Computed values

Calculations on Ge4SiC5 (R3m) (at 8 GPa) with r2SCAN+rVV10 yield a mean atomic volume of 11.4 Å^3/atom. With PBEsol, we obtain for Ba2MoO5 (I4mm) a mean atomic volume of 17.9 Å^3/atom. With PET-OMAD-S (machine-learned potential), we obtain for In2Cu2Se2TeS (P1) a mean atomic volume of 24.5 Å^3/atom. Calculations on NbSe2 (P6_3/mmc) with r2SCAN+D3(BJ) yield a mean atomic volume of 21.7 Å^3/atom. When NbSe2 (P-6m2) is measured, the volume is 22.24 Å³/atom (diffraction). With PBEsol, we obtain for Ni8IrCoNb2 (P-4m2) (under uniaxial strain of +0.8% in the [100] direction) a mean atomic volume of 11.7 Å^3/atom. With r2SCAN+D3(BJ), we obtain for TiTa2VS8 (P2/m) a mean atomic volume of 19.1 Å^3/atom. With rev-vdW-DF2, we obtain for PtNb3S6Se2 (P3m1) a mean atomic volume of 20.1 Å^3/atom. Calculations on ScZr2Au3Al3 (Amm2) (-1% biaxial strain in the (001) plane) with LDA yield a mean atomic volume of 17.6 Å^3/atom.